{"compound": "Cu4CaP2", "space_group": "P42/mnm", "method": "r²SCAN", "lattice constant a [Å]": 7.256, "lattice constant c [Å]": 3.777, "density [g/cm³]": 5.949, "mean distance to the nearest neighbour [Å]": 2.430}
{"compound": "Ti3Pt4Bi4", "space_group": "I-42m", "method": "HSE", "lattice constant a [Å]": 6.330, "lattice constant c [Å]": 12.35, "density [g/cm³]": 11.81, "mean distance to the nearest neighbour [Å]": 2.663, "shortest distance from Pt to its first shell of neighbours [Å]": 2.595, "longest distance from Pt to its first shell of neighbours [Å]": 2.773}
{"compound": "MnCoBi3", "space_group": "Cmmm", "method": "GGA-PBEsol", "lattice constant a [Å]": 8.799, "lattice constant b [Å]": 13.32, "lattice constant c [Å]": 3.897, "density [g/cm³]": 10.77, "mean distance to the nearest neighbour [Å]": 2.661, "shortest distance from Co to its first shell of neighbours [Å]": 2.573}
{"compound": "Au3Co2Ti3", "space_group": "P-62m", "system": "at 8 GPa", "method": "r²SCAN", "lattice constant a [Å]": 6.756, "lattice constant c [Å]": 2.899, "density [g/cm³]": 12.35, "mean distance to the nearest neighbour [Å]": 2.547, "shortest distance from Co to its first shell of neighbours [Å]": 2.491, "longest distance from Co to its first shell of neighbours [Å]": 2.899}
{"compound": "CuNi4La2Si3", "space_group": "P-4m2", "system": "-1% equibiaxial strain in (110)", "method": "r²SCAN", "lattice constant a [Å]": 4.127, "lattice constant c [Å]": 9.395, "density [g/cm³]": 6.855, "mean distance to the nearest neighbour [Å]": 2.509, "shortest distance from Cu to its first shell of neighbours [Å]": 2.391, "longest distance from Cu to its first shell of neighbours [Å]": 2.391}
{"compound": "C6H6S6", "space_group": "P21/c", "system": "at 4.5 GPa", "method": "HSE06+D3", "lattice constant a [Å]": 7.621, "lattice constant b [Å]": 5.739, "lattice constant c [Å]": 9.457, "density [g/cm³]": 2.216, "mean distance to the nearest neighbour [Å]": 1.306, "shortest distance from C to its first shell of neighbours [Å]": 1.081, "experiment": "C6H6S6 (P21/c): a = 8.111, b = 6.146, c = 10.242 Å (293 K, X-ray diffraction, on the paper's own axes)"}
{"compound": "Ga6Ti5", "space_group": "Cmmm", "method": "r²SCAN", "lattice constant a [Å]": 4.026, "lattice constant b [Å]": 27.84, "lattice constant c [Å]": 3.103, "density [g/cm³]": 6.279, "mean distance to the nearest neighbour [Å]": 2.568}
{"compound": "PtW8", "space_group": "I4/mmm", "system": "at 4 GPa", "method": "r²SCAN", "lattice constant a [Å]": 9.404, "lattice constant c [Å]": 3.213, "density [g/cm³]": 19.47, "mean distance to the nearest neighbour [Å]": 2.706, "shortest distance from W to its first shell of neighbours [Å]": 2.669, "longest distance from W to its first shell of neighbours [Å]": 3.213}